| Formula | Symmetry | Case | Theory | Remark | Result | lab value |
|---|---|---|---|---|---|---|
| Mg2GeO4 | P-3m1 | - | DFT-r2SCAN | - | volume per atom 11.0 Å³ per atom | Mg2GeO4 (Fd-3m): volume = 10.01 Å³/atom (diffraction) |
| Y₂SeO₆ | P2₁2₁2₁ | - | DFT-r2SCAN | - | ρ 5.29 g/cm³; ΔE vs. competing phases 29 meV per atom; cohesive energy per atom 5.62 eV/atom | - |
| Mg2Sc3CrS8 | R-3m | temperature: 300 | DFT-PBEsol | without scattering by spins | largest principal value of the PBEsol BTE lattice thermal conductivity tensor at 300 K 8.63 W/mK; average lattice thermal conductivity of the isotopically pure crystal at 300 K (BTE, PBEsol) 8.48 W/mK; a-axis lattice thermal conductivity at 300 K (BTE, PBEsol) 8.63 W/mK; b-axis lattice thermal conductivity κ_lat at 300 K (PBEsol, phonon BTE) 8.63 W/mK; κ_lat,c (300 K, BTE, PBEsol) 8.08 W/mK | - |
| Gd2(CN2)NBr | Cmmm | - | r2SCAN with the gap of HSE06, with independent particles | - | k_film(248 nm) 0.71; n (film, λ = 248 nm) 2.71 | - |
| spinel Ga₂ZnO₄ | Fd-3m | - | DFT-r2SCAN | - | fully quasi-harmonic mean linear thermal expansivity at T = 300 K computed with r2SCAN 6.9 ppm/K; degree of cancellation of the positive thermal expansivity contribution by negative-γ phonon modes at T = 300 K (r2SCAN meta-GGA) 0.00 %; average linear TEC mismatch vs. 11 × 10⁻⁶/K between 300 and 1000 K (r2SCAN) 2.74 ppm/K | - |
| AlFe₃Si₂ | P4/mmm | (110) surface, spin polarisation off | DFT-r2SCAN | - | specific surface energy 2.45 J m-2 | - |
| Mg₃Te₂Se | Cmc2₁ | (010) surface | r2SCAN+rVV10 | - | specific surface energy 0.48 J m-2 | - |
| orthorhombic ZnGeN2 | Pna21 | (110) surface | DFT-r2SCAN | - | specific surface energy 1.80 J m-2 | - |